Simulation summary

AgAu₂Bi (space group F4̄3m) / SevenNet-0 (machine-learned potential) / lowest ω_opt(Γ) (< 0 if imaginary) 45.04 1/cm
CrTiCN (space group R3m), +1% biaxial strain in the (0001) plane / WC (remark: not the ground state) / calculated bandgap energy 0.00 eV
α-MnTe (space group P63/mmc), -4.5% uniaxial strain along [0001], other dimensions held / PW91 (remark: doubtful) / mean density of states in a window of roughly ±0.2 eV centred on EF 0.151 states/eV per atom
Ba₂TiSnO₆ (space group Fm3̄m) / HSEsol (remark: doubtful: it includes the strain energy of another functional's geometry) / relative energy vs. Pmm2 ordering -5.318 meV/atom
Ga₄AlP₅ (space group I4̄) / PBE+D3 / enthalpy of formation -0.48 eV/atom
Sn4S5Se3 (space group Cm), -1.5% biaxial strain in the (001) plane / PBE0@PBE / calculated lowest direct band-gap energy E_dir 1.865 eV; vs experimental value: unstrained SnS1.25Se0.75 (alloy, P-3m1): optical gap 1.71 eV (300 K, piezoreflectance)
cubic PZO (space group Pm3̄m) / PBE (remark: doubtful) / hole eff. mass (directional harmonic avg.) 1.643 m0
Cu₃O₂Se (space group P6̄m2), at 2.5 GPa / PBEsol / atomic volume 13.1 Å³/atom
Co₂P (dicobalt phosphide) (space group Pnma), +2.4% biaxial strain in the (100) plane, other dimensions held / PBEsol / strain energy 20.99 meV/atom / avg. in-plane stress (+ = tension) 13.00 GPa
WMoSe₄, freestanding sheet, +0.8% biaxial strain in its plane / r²SCAN / ionisation energy 5.47 eV
Ru₄GeSn₃ (space group R3) / SevenNet-l3i5 (machine-learned potential) / atomic volume 17.2 Å³/atom
SnGe3Te4 (space group R-3m), +1.6% biaxial strain in the (10-10) plane / PBE / strain energy 4.240 meV/atom / avg. in-plane stress (+ = tension) 1.429 GPa
ScTaO₄ (scandium tantalate) (space group P4̄m2) / r²SCAN / atomic volume 10.6 Å³/atom
MgZnO₂ (space group R3m) / revPBE (remark: doubtful: it includes the strain energy of another functional's geometry) / enthalpy of formation -1.87 eV/atom
SnGeSi₂O₈ (space group P2/m) / PBE / distance from germanium to the closest atom in its first coordination shell 1.905 angstrom / longest Ge bond length in the first coordination shell 1.947 angstrom
ZrTi₃N₄ (space group R3̄m), +0.8% biaxial strain in the (0001) plane / PBEsol / atomic volume 10.0 Å³/atom
Y₂FeAlO₆ (space group Fm3̄m), at 20 GPa / LDA / magnetic moment per atom 0.10 μ_B/atom
Fe2MnPt3Ni2 (space group Cmmm) / LDA / magnetic moment per atom 1.40 μ_B/atom
Zn₃Pt₃Si₂ (space group Pmmm) / PBEsol / enthalpy of formation -0.32 eV/atom
Si3Sb4 (space group P63) / SevenNet-0 (machine-learned potential) / incompressibility 34 GPa
TiSTe, sheet, +2% biaxial strain in its plane / PBEsol / average nearest-neighbor distance 2.522 angstrom / height difference Δz between the highest and lowest atoms 3.051 angstrom / distance from tellurium to the closest atom in its first coordination shell 2.791 angstrom / longest Te bond length in the first coordination shell 2.791 angstrom
ZrN (space group P63/mmc), started as P63mc / MACE-MPA-0 (machine-learned potential) / enthalpy of formation -1.41 eV/atom; vs experimental value: ZrN (B1, Fm-3m): formation enthalpy -365.5 kJ/mol
CaIn₂Te₄ (space group I4̄) / AM05 / lowest ω_opt(Γ) (< 0 if imaginary) 50.04 1/cm
ZrGeO₄ (zirconium germanate) (space group P4/nbm) / PBE / enthalpy of formation -2.51 eV/atom
antiperovskite Sc₃InN (space group Pm3̄m), -4.5% biaxial strain in the (001) plane / PBE (remark: without LO-TO splitting) / highest optical phonon frequency at Γ 581 1/cm
Li₃SbS₃ (lithium thioantimonite) (space group R3c) / PET-OMAD-S (machine-learned potential) / lowest ω_opt(Γ) (< 0 if imaginary) -41.41 1/cm
Sc₃Y₂N₅ (space group I4/mmm) / PBEsol / enthalpy of formation -1.94 eV/atom
ZrCl3 (space group P63/mcm) / LDA (remark: doubtful) / mean density of states in a window of roughly ±0.2 eV centred on EF 0.410 states/eV per atom
Mg₂TiGeO₆ (space group R3), +3.6% biaxial strain in the (0001) plane / RPBE / atomic volume 11.3 Å³/atom
CsLaNb₂O₇ (space group P4/mmm), +1.5% uniaxial strain along [001] / PBEsol / calculated lowest direct band-gap energy E_dir 1.871 eV
WC₂SiO₈ (space group Pm) / WC (remark: doubtful: a missing or small moment may come from starting with too little spin, or none) / calculated bandgap energy 0.00 eV
ZrAlN (space group P31m) / MACE-MPA-0 (machine-learned potential) (remark: without LO-TO splitting) / highest optical phonon frequency at Γ 387 1/cm